ScNiP (P6_3/mmc)
functional: DFT (r2SCAN)
V/N: 15 Å^3/atom

magnesium oxide
functional: DFT (r2SCAN)
V/N: 9 Å^3/atom
experiment: volume = 9.34 Å³/atom (diffraction)

ReIr (Pmma)
functional: DFT (r2SCAN)
V/N: 14 Å^3/atom

InTe2 (R-3m)
functional: r²SCAN+rVV10
V/N: 36 Å^3/atom

Zr5Al2C6 (P-3m1)
functional: DFT (PBE)
V/N: 13 Å^3/atom

NdLuO2Se (Pnnm)
functional: DFT (r2SCAN)
V/N: 18 Å^3/atom

Sr2NiO3 (Immm)
functional: r²SCAN+U
V/N: 14 Å^3/atom